Q: What does HSE03 give for Hf2ZrSSe5 (Cm)?
A: The calculated electronic band gap is 1.01 eV.

Task: estimate the HSE06@PBE result for a (100)-oriented CdBaSbF surface (P4/nmm) (4.6 Å thin film).
Answer: calculated electronic band gap 1.17 eV

Q: What does HSE06@PBE give for a (11-20)-oriented AgLaO2 surface (R-3m) (3.8 Å thin film)?
A: The calculated electronic band gap is 4.02 eV.

Task: estimate the HSEsol result for Mo2BiAgO8 (I-4).
Answer: calculated electronic band gap 3.42 eV

Q: What does HSE06@PBE give for a (100)-oriented Ga6P3Sb2As surface (C2) (12.3 Å thin film)?
A: The calculated electronic band gap is 1.43 eV.

Q: What does TPSS give for In3AlSb3N (R3m)?
A: The calculated electronic band gap is 0.00 eV.

Task: estimate the optB88-vdW result for a (100)-oriented ZrHfSr2O6 surface (I4/m) (8.6 Å thin film).
Answer: calculated electronic band gap 3.74 eV

Task: estimate the PBE result for a (100)-oriented Fe2CsSiAs surface (I4mm) (7.3 Å thin film).
Answer: calculated electronic band gap 0.00 eV

Q: What does HSE06 give for a sheet of WMoS4 (C2/m) (2 layers)?
A: The calculated electronic band gap is 1.87 eV.
Measurements on WMoS4 (alloy, P63/mmc) find a band gap of 2.2 eV (1 layer, 300 K, scanning tunnelling spectroscopy).

Task: estimate the HSE06@PBE result for a (001)-oriented NaKTe surface (Pnma) (18.5 Å thin film).
Answer: calculated electronic band gap 2.57 eV

Task: estimate the PBE0@PBE result for Bi2Li2Se3S (Imm2).
Answer: calculated electronic band gap 1.23 eV

Task: estimate the HSE06@PBE result for a (001)-oriented monoclinic ZrO2 surface (P21/c) (10.6 Å thin film).
Answer: calculated electronic band gap 5.81 eV
Experimentally, bulk ZrO2 (P21/c) has a band gap of 5.5 eV.

Q: What does optB88-vdW give for a (010)-oriented NbTi5 surface (Cm) (4.3 Å thin film)?
A: The calculated electronic band gap is 0.00 eV.

Q: What does PBE+D4 give for a two-dimensional structure of rhombohedral Sb2Se3 (layer count 2)?
A: The calculated electronic band gap is 0.27 eV.
Experimentally, bulk Sb2Se3 (orthorhombic, Pnma) has a band gap of 1.2 eV (0 K, approximate).

Q: What does LDA give for a (111)-oriented Ba surface (Fm-3m) (10.7 Å thin film)?
A: The calculated electronic band gap is 0.00 eV.
In the lab, bulk Ba (Im-3m) shows a band gap of 0 eV (a metal, no gap).

Q: What does HSE06@PBE give for ZnS (Cmc21)?
A: The calculated electronic band gap is 3.46 eV.
Experimentally, ZnS (phase not stated) has a band gap of 3.7 eV (298 K).

Q: What does PBE0@PBE give for wurtzite GaAs?
A: The calculated electronic band gap is 1.59 eV.
In the lab, GaAs (F-43m) shows a band gap of 1.42 eV (298 K, direct).

Task: estimate the rSCAN result for cubic PbCsCl3.
Answer: calculated electronic band gap 2.38 eV

Task: estimate the PBE result for the (001) surface of Ta3Ge2Si4 (C222) (6.7 Å film).
Answer: calculated electronic band gap 0.00 eV

Task: estimate the HSE06@PBE result for the (110) surface of zinc-blende GaP (F-43m) (5.8 Å film).
Answer: calculated electronic band gap 1.00 eV
As measured, bulk GaP (zinc blende, F-43m) has a band gap of 2.26 eV (indirect).

Q: What does PBE+D3(BJ) give for ZnCdP2O6 (R3)?
A: The calculated electronic band gap is 1.54 eV.

Task: estimate the PBE result for Ti2ZrHfO8 (C222).
Answer: calculated electronic band gap 2.23 eV

Task: estimate the PBEsol result for a (001)-oriented PdNi2Sb4 surface (C2/m) (15.9 Å thin film).
Answer: calculated electronic band gap 0.00 eV

Q: What does HSE06@PBE give for In2O2ClBr (Pmm2)?
A: The calculated electronic band gap is 3.15 eV.

Task: estimate the PBE+D3(BJ) result for a sheet of GeCr2SiTe6 (R3) (1 layer).
Answer: calculated electronic band gap 0.29 eV

Q: What does HSE06 give for a (110)-oriented ordered KBr0.5I0.5 surface (P4/mmm) (14.8 Å thin film)?
A: The calculated electronic band gap is 4.30 eV.

Q: What does HSE06@PBE give for a (11-20)-oriented PtRb2C2 surface (P-3m1) (11.0 Å thin film)?
A: The calculated electronic band gap is 1.54 eV.

Task: estimate the HSE06@PBE result for a two-dimensional structure of 2H-WTe2 (layer count 2).
Answer: calculated electronic band gap 1.46 eV
Experimentally, WTe2 (1T') has a band gap of 0.06 eV (monolayer, film, epitaxial, approximate, spin-orbit gap, STS and ARPES).

Task: estimate the B3LYP result for orthorhombic MgSiN2 (Pna21).
Answer: calculated electronic band gap 6.09 eV
Measurements on it find a band gap of 5.6 eV (X-ray emission and absorption).

Q: What does PBE give for brookite TiO2 (Pbca)?
A: The calculated electronic band gap is 2.34 eV.
In experiments on it, the band gap is 3.2 eV (brookite, approximate).

Task: estimate the PBEsol result for a (11-20)-oriented AlGa2P2As surface (P3m1) (3.9 Å thin film).
Answer: calculated electronic band gap 1.80 eV

Q: What does r2SCAN give for Ta2FeO6 (P42/mnm)?
A: The calculated electronic band gap is 0.61 eV.